Simulation summary

InBPAs in Pmm2 by WC → average DOS within approximately ±0.2 eV of the Fermi level 0.067 states/eV per atom
BaSbO3 in R-3, rhombohedral by HSE06 (remark: without LO-TO splitting) → highest-frequency Γ mode without LO–TO splitting 646 cm⁻¹; vs observed: BaSbO3 (breathing-distorted cubic perovskite, Fm-3m): highest zone-centre phonon = 672 cm⁻¹ (powder, Raman scattering)
Cu2MgSiTe4 in I-42m, tetragonal by PBEsol (remark: doubtful) → static dielectric constant 13
KBa2AgBr6 (potassium barium silver bromide) in R3, rhombohedral by DD-RSH-CAM → computed bandgap energy 6.4 eV
intermetallic Sc3Li2Zn in P4/mmm, tetragonal by MACE-MPA-0 (machine-learned potential) (remark: without LO-TO splitting) → highest-frequency Γ mode without LO–TO splitting 325 cm⁻¹
Ir2SbAsSe2 in P21, monoclinic by MACE-MPA-0 (machine-learned potential) → K0 152 GPa
Mo2IrSi3 (molybdenum iridium silicide) in P4/mmm, tetragonal by PBEsol → c33 359.6 GPa, c44 68.81 GPa, Drude plasma energy ħω_p averaged over directions 6.386 eV, ħω_p,ab 6.771 eV, c-axis Drude plasma frequency 5.539 eV, bulk resistivity × MFP, directional mean 7.580 10⁻¹⁶ Ω m²
intermetallic BaLa2Ir in R3m, rhombohedral by LDA → average DOS within approximately ±0.2 eV of the Fermi level 0.994 states/eV per atom, average Fermi velocity 2.909 10⁵ m/s
AuGaSe2 in P42/m, +2% biaxial strain in the (110) plane, other dimensions held by HSE06 → mean nearest-neighbour distance 2.432 Å, shortest Se–neighbor distance in the first coordination shell 2.422 Å, distance from Se to its farthest first-shell neighbor 2.455 Å
Zr3SeTe5 in P3m1, trigonal, under biaxial strain of +1.6% in the (0001) plane, other dimensions fixed by rVV10 → average DOS within approximately ±0.2 eV of the Fermi level 0.279 states/eV per atom, strain energy 4.279 meV/atom, average in-plane stress (tensile positive) 1.435 GPa
Ca4TeSIBr in P2/m, monoclinic by PBEsol+D3(BJ) → average DOS within approximately ±0.4 eV of the Fermi level 0.519 states/eV per atom
intermetallic Ba2SrCa in P4mm, tetragonal by LDA → volume per atom 48 Å³/atom
Sr3Ca3Ga4As8 in C2 by rev-vdW-DF2 → E_form -0.9 eV per atom
K2PdSe2 in Immm, on the lattice of K2PdS2 by PBEsol → mean nearest-neighbour distance 2.739 Å, average distance from the Se site to its 2 nearest neighbors 2.438 Å
MgAg2SiSe4 in I-42m by r2SCAN → volume per atom 23 Å³/atom
Pt4S2Se5Te in P3m1, +1.5% biaxial strain in the (0001) plane by HSE06+D3(BJ) → volume per atom 19 Å³/atom